Calculated properties

At the AM05 level, NiAs-type MgTe (+0.5% biaxial strain in the (0001) plane) shows a calculated bandgap energy of 0.80 eV. In experiments on unstrained MgTe (F-43m), the band gap is 3.6 eV.

According to hybrid DFT (HSE06), K2NbO6Ta [Imm2, orthorhombic] (remark: doubtful: it includes the strain energy of another functional's geometry) has an energy relative to the composition-weighted average of KNbO3 and KTaO3 in their Amm2 forms of 3.473 meV/atom.

At the DFT (PBEsol) level, ordered Cs0.75Rb1.25Te [Pm, monoclinic] shows a formation enthalpy of -0.99 eV/atom.

According to TASK, I3Li2Tl [P-4m2, tetragonal] has an electron effective mass m* of 0.55 m₀.

According to DFT (r2SCAN), Al2SSi [I-42d, tetragonal] (-1% uniaxial strain along [100]) has a c-axis lattice parameter of 11.28 Å, a density ρ of 2.202 g cm⁻³, a mean nearest-neighbour distance of 2.404 Å, a shortest S–neighbor distance in the first coordination shell of 2.415 Å, a maximum first-shell S–neighbour separation r_max of 2.420 Å and a mean transverse strain ε_trans of 0.353 %.

According to DFT (r2SCAN), Ge2HfV2Zr [I4mm, tetragonal] has a density of states within about 0.2 eV of the Fermi energy of 0.479 states/eV per atom.

At the DFT (PBEsol) level, Ba2I2MgO2 [I4/mmm, tetragonal] shows a single-crystal elastic constant C13 of 12.02 GPa, a single-crystal elastic constant C33 of 14.56 GPa, a single-crystal elastic constant C44 of 12.24 GPa, a Poisson's ratio (Hill) of 0.194, a longitudinal wave speed c_L in a polycrystal of 2.994 km s⁻¹ and a polycrystalline shear wave velocity of 1.845 km s⁻¹.

At the r2SCAN+rVV10 level, AgF [I4/mmm, tetragonal] shows a density ρ of 7.015 g cm⁻³, a mean nearest-neighbour distance of 2.365 Å, a unit-cell parameter a of 3.341 Å, a c-axis lattice parameter of 10.76 Å and an avg. 1NN shell distance (Ag site) of 2.365 Å. Measurements on AgF (Fm-3m) find a density of 7.076 g/cm³ (293 K).